We ran r2SCAN on ZrNiB4 in Pbam, #55 and found that its mean atomic volume is 8.9 Å^3/atom.
We ran r2SCAN on NaPd5As2 in Immm, #71 and found that its interband ε2 at 3 eV is 10 and its interband ε2 at 5 eV is 4.1.
We ran r2SCAN+U on Ra2CrPaO6 in Fm-3m, #225 and found that its net spin moment is 0.00 μB per atom.
We ran r2SCAN on Sr2LuRhO6 in P21/c and found that its net spin moment is 0.20 μB per atom.
We ran r2SCAN shifted to the HSE06 gap on Li6NpO6 in R-3m, #166 and found that its ordinary refractive index at 589 nm is 1.83 and its nc(589 nm) is 1.76.
We ran r2SCAN+rVV10 on SrAg2Se2 in P-3m1, #164 and found that its per-atom electron population of the occupied Ag(4d) states is 9.9, its occupied Ag 4d band center relative to the valence band maximum is -3.52 eV, its per-atom electron population of the occupied Se(4p) states is 5.2 and its occupied Se 4p band center relative to the valence band maximum is -2.54 eV.
We ran r2SCAN on K2LiTaO4 in I-4 and found that its cohesive energy including spin-orbit coupling is 5.27 eV atom⁻¹.
When HfIn2 in Cmcm, #63 is calculated with r2SCAN, the mean atomic volume is 22.2 Å^3/atom.
When C2H4F2O6Pb2S2 in C2/c, #15 is calculated with r2SCAN+rVV10, the distance to the convex hull is 96 meV per atom, the atomization energy per atom is 4.35 eV atom⁻¹, the mass per unit volume is 4.98 g/cm³ and the DFT+SOC formation energy is -1.198 eV atom⁻¹.
When AgGaO2 in I-42d is calculated with HSE06, the computed band gap is 1.61 eV. When AgGaO2 (R-3m) is measured, the optical gap is 2.38 eV (optical onset).
We ran r2SCAN on Ba2Rh3Ir2B4 in Fmmm and found that its principal EFG component Vzz at the Ba site is -19.9 ×10²¹ V/m², its asymmetry parameter of the electric field gradient at Ba is 0.90, its magnitude of the Ba quadrupole coupling constant is 113 MHz, its highest-frequency Ba NQR line is 63.9 MHz, its principal EFG component Vzz at the B site is 0.76 ×10²¹ V/m² and its asymmetry parameter of the electric field gradient at B is 0.44.
When Sr4LaZn5 in P4/mmm is calculated with r2SCAN, the bulk resistivity times mean free path along the axis where the product is largest is 25.7 ×10⁻¹⁶ Ω m² and the spin polarization P of the electric current is -5 %.
When La2Co3Ge in R-3m, #166 is calculated with r2SCAN, the per-atom electron population of the occupied Ge(4s) states is 1.4, the DOS-weighted average of E − EF over occupied Ge 4s states is -8.56 eV, the per-atom electron population of the occupied Ge(4p) states is 3.0 and the DOS-weighted average of E − EF over occupied Ge 4p states is -2.67 eV.
When β-YSF is calculated with r2SCAN+SOC, the r²SCAN energy gap with spin-orbit interaction is 2.94 eV.
We ran r2SCAN+rVV10 on K3NpSb2Te6 in C2/m and found that its occupied Sb 5s band center relative to the valence band maximum is -8.49 eV, its per-atom electron population of the occupied Sb(5p) states is 2.6, its per-atom electron population of the occupied Te(5s) states is 1.8, its occupied Te 5s band center relative to the valence band maximum is -10.53 eV, its per-atom electron population of the occupied Te(5p) states is 4.7 and its occupied Te 5p band center relative to the valence band maximum is -1.94 eV.
We ran HSE06 on CaPdF5 in Immm, #71 and found that its computed smallest direct band-gap energy Eg,dir is 2.45 eV.